Simulation summary

In the lab, CoTa2 (I4/mcm) shows a = 6.116, c = 4.969 Å (diffraction). According to DFT (PBE), CoTa₂ (space group I4/mcm) has a cell length a of 6.126 Å, a unit-cell parameter c of 4.978 Å, a ρ of 14.96 g/cc, a mean nearest-neighbour (NN) spacing of 2.572 Å and an avg. distance from Co to its 10 NNs of 2.588 Å.

According to DFT (PBEsol), the Bi_Te defect in AlNaSTe (space group Pmm2) (substituted fraction x = 1/8) has an energy of substitution of 1.18 eV.

In experiments on InSe (R3m), the work function is 4.5 eV ((001) face, XPS secondary-electron cutoff). According to DFT (PBEsol), the (010) surface of InSe (space group Pnnm) (5.5 Å thick film) has an E_vac − EF of 4.60 eV.

In the lab, bulk SiO2 (amorphous, fused silica) shows a band gap of 9.0 eV (298 K). At the HSE06@PBE level, the (001) surface of α-cristobalite SiO₂ (6.8 Å thick film) shows a calculated band gap Eg of 5.61 eV.

According to PET-OMat-S (machine-learned potential), the Cu_Zn defect in Zn₂SiO₄ phase II (substituted fraction x = 1/8) has an energy of substitution of 2.51 eV.

At the r2SCAN meta-GGA level, ordered Ba₀.₅Sr₀.₅TiTe₃ (space group P6̄m2) shows a calculated band gap Eg of 0.00 eV.

According to TPSS, the W_Se× defect (next to 3 W) in WTaS₂Se₂ (space group P3m1) (supercell of 24 atoms) has a N(E) within ~0.4 eV of EF of 0.486 states/eV per atom.

According to DFT (PBE), the W_Ta defect in M'-TaYO₄ (space group P2/c) (substituted fraction x = 1/4) (remark: doubtful: it includes the strain energy of another functional's geometry) has an energy of substitution of 3.65 eV.

At the WC level, Ta4CN (space group P-3m1) shows a N(E) within ~0.4 eV of EF of 0.350 states/eV per atom.

At the DFT (PBE) level, the (112̄0) surface of La₂CCl (space group R3̄m) (7.6 Å thick film) shows a calculated band gap Eg of 0.00 eV.

At the DFT-LDA level, the (100) surface of BiZnK (space group P4/nmm) (11.8 Å thick film) (remark: doubtful: it includes the strain energy of another functional's geometry) shows a surface energy of 0.37 J m-2.

At the RPBE level, the (001) surface of rock-salt HfN (11.3 Å thick film) shows a N(E) within ~0.2 eV of EF of 0.309 states/eV per atom.

At the r2SCAN+rVV10 level, the As_Te defect (site 4 of 5) in ordered W₀.₅Mo₀.₅Te₁.₂₅S₀.₂₅Se₀.₅ (space group Cm) (substituted fraction x = 1/10) shows an energy of substitution of 0.62 eV.

At the WC level, the (110) surface of L10 CuNi (space group P4/mmm) (3.5 Å thick film) shows an E_vac − EF of 4.89 eV.

At the LDA (VWN) level, an isolated sheet of SbVS₄ (space group P2/m) (2L) (remark: doubtful) shows a N(E) within ~0.2 eV of EF of 0.328 states/eV per atom.

At the r2SCAN meta-GGA level, the (110) surface of SnZrS₄ (space group Imma) (10.2 Å thick film) shows an ionization energy of 6.40 eV.

At the DFT (PBEsol) level, cubic Laves phase Fe₂Hf shows a N(E) within ~0.4 eV of EF of 0.823 states/eV per atom, a near-EF spin polarization of -8.14 % and a largest local spin magnetic moment μ_spin of 1.872 μ_B.

At the SCAN level, PdTeSe (space group P3m1) shows a N(E) within ~0.4 eV of EF of 0.404 states/eV per atom.

According to DFT-LDA, ordered Al₀.₇₅Ga₀.₂₅Te₀.₃₇₅Se₀.₆₂₅ (space group Pm) (remark: doubtful: it includes the strain energy of another functional's geometry) has an E_form of -0.49 eV per atom.

At the PBE+D3 level, a neutral Al vacancy (next to 1 As and 3 P) in Al2PAs (space group R3m) (28-atom cell) (remark: doubtful: the moment doesn't fit the electron count, so bands are partly filled on this k-mesh) shows a net spin magnetization integrated over the cell of 2.031 μ_B and a largest local spin magnetic moment μ_spin of 0.358 μ_B.

At the DFT-LDA level, an isolated sheet of Sn₂TiS₆ (space group C2/m) (2L) shows a harmonic mean of the directional hole effective masses of 0.303 m₀.

According to rSCAN, the (111) surface of diamond cubic Si (space group Fd-3m) (15.7 Å film, hydrogen-capped) has an ionization energy of 4.94 eV.

According to r2SCAN meta-GGA, the v_Y× defect in AgYMg (space group P31m) (supercell of 27 atoms) has a N(E) within ~0.4 eV of EF of 0.783 states/eV per atom.

At the DFT (PBEsol) level, the (100) surface of tetragonal HfO₂ (8.9 Å thick film) shows a surface energy of 1.64 J m-2.